Compound, Symmetry, Case, Theory, Remark, Result, measured
Cu2SnBr6, R-3, at 4 GPa, optB88-vdW, without LO-TO splitting, highest Γ-point phonon frequency 221 cm^-1, -
Ag2GeS3, "Cc, No. 9", -, PET-OMAD-S (machine-learned potential), -, cell volume per atom 21 Å3/atom, Ag2GeS3 (Cmc21): volume = 22.06 Å³/atom (diffraction)
MgTe, "F-43m, No. 216", -, DFT (PBEsol), -, cell volume per atom 33 Å3/atom, MgTe (P63mc): volume = 33.00 Å³/atom (diffraction)
CsAsTe2, "R3m, No. 160", -, PET-MAD-S 1.6+D3(BJ) (machine-learned potential), -, formation energy -0.5 eV atom⁻¹, -
MgGeP2, I-42d, +0.8% uniaxial strain along [001], r²SCAN+D3(BJ), -, theoretical smallest direct gap 1.749 eV, "unstrained MgGeP2 (sphalerite, F-43m): band gap = 2.0 eV"
SrAlZn2Ga, "Imm2, No. 44", -, WC, -, density of states within about 0.2 eV of the Fermi energy 0.343 states/eV per atom, -
AgCuAl2, Pmm2, -, HSE06 hybrid DFT, doubtful: it includes the strain energy of another functional's geometry, formation energy -0.1 eV atom⁻¹, -
Sn5Ge4Pb3, "Cm, No. 8", -, DFT (PBEsol), -, density of states within about 0.4 eV of the Fermi energy 0.230 states/eV per atom; polycrystalline shear modulus in the Voigt-Reuss-Hill approximation 19.09 GPa; Hill-averaged Young's modulus 49.80 GPa; Poisson's ratio (Voigt–Reuss–Hill average) 0.304; polycrystalline longitudinal sound velocity 3.227 km s⁻¹; shear sound speed (polycrystalline) 1.712 km s⁻¹, -
Ga2AlBP4, Amm2, -, r2SCAN meta-GGA, -, length of lattice vector a 3.697 angstrom; b 7.440 angstrom; unit-cell parameter c 10.52 angstrom; density 3.456 g/cm³; mean nearest-neighbour distance 2.180 angstrom, -
Sc2RuIr, "P4/mmm, No. 123", -, DFT (PBEsol), -, formation energy -0.8 eV atom⁻¹, -
Zn2PN3, "Cmc21, No. 36", +1% uniaxial strain along [100], PET-OMat-S (machine-learned potential), -, cell volume per atom 11 Å3/atom, -
SrMgAg2, "R-3m, No. 166", -, BEEF-vdW, -, theoretical E_gap 0.0 eV, -
Y2BiSbS6, "Pm, No. 6", -, HSE06 hybrid DFT, doubtful: it includes the strain energy of another functional's geometry, formation energy referenced to the P21/m phases of YSbS3 and YBiS3 -0.369 meV/atom, -
Pd3TeS3Se2, Cm, -, HSE06+D3(BJ), -, density of states within about 0.2 eV of the Fermi energy 0.288 states/eV per atom, -
NbSi, "Pm-3m, No. 221", -, DFT-LDA, -, density of states within about 0.2 eV of the Fermi energy 0.793 states/eV per atom; mean carrier speed at the Fermi energy 4.773 10⁵ m/s, -
V2MoRu, "P4/mmm, No. 123", -, DFT-LDA, -, density of states within about 0.2 eV of the Fermi energy 0.507 states/eV per atom; mean carrier speed at the Fermi energy 4.683 10⁵ m/s, -
Hf3NbC4, "Pm-3m, No. 221", -, HSE06 hybrid DFT, -, cell volume per atom 12 Å3/atom, -
Ta3Cr, "P4/mmm, No. 123", -2% biaxial strain in the (100) plane, r2SCAN meta-GGA, -, density of states within about 0.2 eV of the Fermi energy 1.127 states/eV per atom; mean carrier speed at the Fermi energy 4.701 10⁵ m/s; energy difference ΔE with respect to the unstrained lattice 8.909 meV/atom; mean biaxial stress (tension positive) -5.074 GPa, -
TiGeO4, "Pmma, No. 51", 2 + 2 superlattice, r2SCAN meta-GGA, -, average distance between Ge and its 6 nearest neighbours 1.895 angstrom, -
SnS2, "R-3m, No. 166", +1.6% biaxial strain in the (0001) plane, mTASK, -, theoretical E_gap 2.2 eV, "SnS2 (P-3m1): band gap = 2.21 eV (single crystal, grown by chemical vapor transport)"
Ag2CdSnS2Se2, "Fmm2, No. 42", -, r2SCAN meta-GGA, -, cell volume per atom 26 Å3/atom, -
BiF3, Cmcm, -, rVV10, doubtful: two programs disagree under rVV10, cell volume per atom 14 Å3/atom, "BiF3 (Fm-3m): volume = 12.10 Å³/atom (295 K, diffraction)"
Ba3Ca3Bi2SbH3, "R32, No. 155", at 8 GPa, r2SCAN meta-GGA, -, lowest optical phonon frequency at Γ (imaginary shown as negative) 50.00 cm^-1, -
Au3Ga2, P-3m1, -, PET-OMat-S (machine-learned potential), -, cell volume per atom 20 Å3/atom, -
ScInGa2N4, C2/m, -, vdW-DF-cx, doubtful: it includes the strain energy of another functional's geometry, formation energy -0.8 eV atom⁻¹, -
Ca4AsSbO, "I4mm, No. 107", -0.8% biaxial strain in the (100) plane, DFT (PBEsol), -, theoretical smallest direct gap 1.155 eV, -
ScCoC2, "P4/nmm, No. 129", -, HSE06 hybrid DFT, -, cell volume per atom 10 Å3/atom, -
MgZr3, "I4/mmm, No. 139", -, r2SCAN meta-GGA, without LO-TO splitting, highest Γ-point phonon frequency 268 cm^-1, -
Fe2InPb, "Imm2, No. 44", -, r²SCAN+rVV10, doubtful: it includes the strain energy of another functional's geometry, formation energy referenced to the P6/mmm phases of FeIn and FePb -25.51 meV/atom, -
GaAlNP, "P3m1, No. 156", +3% uniaxial strain along [0001], HSE06 hybrid DFT, -, theoretical E_gap 0.0 eV, -
AlIn3P4, P-43m, -3% uniaxial strain along [111], WC, -, theoretical smallest direct gap 1.007 eV, "AlIn3P4 (alloy, P63mc): band gap = 2.05 eV (nanostructure, 300 K, cathodoluminescence)"
LaAuCdSb2, "P3m1, No. 156", -, HSE06 hybrid DFT, -, theoretical E_gap 0.5 eV, -